DFT results

trigonal InGa₃As₂Sb₂ (space group #156), Be_Ga (site 3 of 3), biaxial ε∥ = +1.6% on (0001), doping level 1/12
functional: PBE
remark: doubtful
substitution energy: 0.86 eV

In2GaAlN4 (space group P3m1), (11-20) surface, 5.1 Å film
functional: LDA
electron affinity: 4.99 eV

orthorhombic YIn₃N₄ (space group #65)
functional: PBE
remark: doubtful
shear modulus (Hill average): 82.27 GPa
Young's modulus (Hill average): 209.9 GPa
Poisson's ratio (Hill average): 0.276
longitudinal speed of sound in a polycrystal: 5.936 km/s
transverse speed of sound in a polycrystal: 3.304 km/s
elastic Debye temperature: 460.3 K

orthorhombic RbNa₂BO₃ (space group #59), H_O (5-fold site), with 16.7% hydrogen
functional: r²SCAN
remark: doubtful
theoretical widest gap near the Fermi level: 1.883 eV

(010)-oriented orthorhombic ZrTiGe₂ surface (space group #38), t_film = 7.7 Å
functional: r²SCAN
remark: doubtful: it includes the strain energy of another functional's geometry
surface energy: 1.61 J/m²

(112̄0)-oriented rhombohedral InAlPSb surface (space group #160), t_film = 10.8 Å
functional: r²SCAN
mean distance to the nearest neighbour: 2.470 Å
distance between the film's outermost nuclei: 9.295 Å
shortest distance between two atoms: 2.302 Å

Ta2SnGeO8 (space group I-4)
functional: PBE
remark: doubtful: the cell and its end members may not have kept one structure
energy of mixing from Sn3GeO8 and Ta3GeO8 in the I-42m structure: -68.31 meV/atom

cubic Ba₂ZrTiO₆ (space group #225), vanadium on the Zr site, site fraction 1/4
functional: PBE
theoretical widest gap near the Fermi level: 1.875 eV
theoretical gap between filled and empty levels: 0.044 eV
experimental value: undoped Ba2ZrTiO6 (alloy, Pm-3m): band gap 3.3 eV (diffuse reflectance)

orthorhombic ZnSb (space group Pbca), Ga substituting for Zn, 6.25% Ga
functional: PBEsol
theoretical gap between filled and empty levels: 0.000 eV

tetragonal W₃Ge₂Si₄ (space group #139), V_Ge×, pure-element reservoirs, 36-atom supercell
functional: PET-OMat-S (machine-learned potential)
formation energy: 1.51 eV

cubic Hf₃TiN₄ (space group #221)
functional: WC
density of states within about 0.4 eV of the Fermi level: 0.360 states/eV per atom

orthorhombic SnGeSe₂ (space group #26), freestanding sheet, 1-layer-thick film
functional: HSE06@PBE
theoretical band gap: 1.55 eV

monoclinic In₄Ga₂As₅P (space group #8)
functional: LDA
formation energy: -0.24 eV per atom

rhombohedral CaCo₄O₈ (space group #166), Cl_O (site 2 of 2), site fraction 1/16
functional: PBE
lattice constant a: 5.683 Å
lattice constant c: 16.39 Å
mean distance from the doped site to its 3 nearest neighbours: 2.357 Å
change in volume per atom: 1.102 %

Sn2S3Se (space group R-3m)
functional: PBEsol+D3(BJ)
theoretical widest gap near the Fermi level: 0.653 eV
theoretical gap between filled and empty levels: 0.653 eV

Zr (space group Fm-3m), (001) surface, 6.7 Å film
functional: WC
work function: 3.84 eV
experimental value: Zr (P63/mmc): work function 4 eV (polycrystal, preferred literature value)

orthorhombic LaTiSi₂ (space group #31)
functional: PBE
formation energy: -0.60 eV per atom

(001)-oriented monoclinic CuZnS₄ surface (space group #14), t_film = 8.9 Å
functional: PET-OMat-S (machine-learned potential)
surface energy: 0.16 J/m²

FeCoNi, (100)-cut slab, approximately 12 Å in thickness, {0001}-oriented in the parent hexagonal frame, manganese in place of the outermost cobalt
functional: LDA
remark: doubtful
density of states within about 0.2 eV of the Fermi level: 1.489 states/eV per atom
spin polarisation near the Fermi level: -7.87 %
largest spin moment on one atom: 1.327 μB

(110)-oriented rock-salt ScS surface (space group #225), t_film = 5.5 Å
functional: r²SCAN
mean distance to the nearest neighbour: 2.533 Å
distance between the film's outermost nuclei: 3.798 Å
shortest distance between two atoms: 2.446 Å

Li2TaNbO6 (space group R3)
functional: HSE06@PBE
theoretical widest gap near the Fermi level: 6.031 eV
theoretical gap between filled and empty levels: 6.031 eV

AgCuAl6 (space group Pmmm), Pd substituting for Cu, 1 in 4
functional: PBE
substitution energy: -1.28 eV

Ga2AlBSb4 (space group R3m), neutral Ga vacancy (site 2 of 2), 32-atom cell, from the pure elements
functional: PBEsol
formation energy: 1.45 eV

(100)-oriented orthorhombic PbCd₂S₃ surface (space group #44), t_film = 6.3 Å
functional: PBE
theoretical band gap: 1.56 eV

triclinic ZnCdSn₂As₂P₂ (space group #1)
functional: PET-OMat-S (machine-learned potential)
volume: 26.2 Å³ per atom

AlB3As4 (space group P-43m)
functional: MACE-MPA-0 (machine-learned potential)
formation energy: 0.08 eV per atom

TaWGe2Si2 (space group Amm2)
functional: r²SCAN
density of states within about 0.2 eV of the Fermi level: 0.232 states/eV per atom

cubic B₄As₃N (space group #215)
functional: PBEsol
transverse speed of sound in a polycrystal: 5.381 km/s
elastic Debye temperature: 781.8 K

hexagonal Ta₂NbC₃ (space group #187), O_C (next to 2 Nb and 3 Ta), site fraction 1/18
functional: r²SCAN
density of states within about 0.4 eV of the Fermi level: 0.427 states/eV per atom

(112̄0)-oriented rhombohedral GeSiCSn surface (space group #160), t_film = 7.5 Å
functional: PBE
electron affinity: 4.29 eV

tetragonal SrCa₂La (space group #123)
functional: PET-OMAD-S (machine-learned potential)
shear modulus (Hill average): 13.84 GPa
Young's modulus (Hill average): 33.08 GPa
energy of mixing from SrCa and CaLa in the Pm-3m structure: 46.90 meV/atom

orthorhombic GeS, freestanding sheet, 2-layer-thick film
functional: optB88-vdW
hole mass (harmonic mean over directions): 1.425 m_e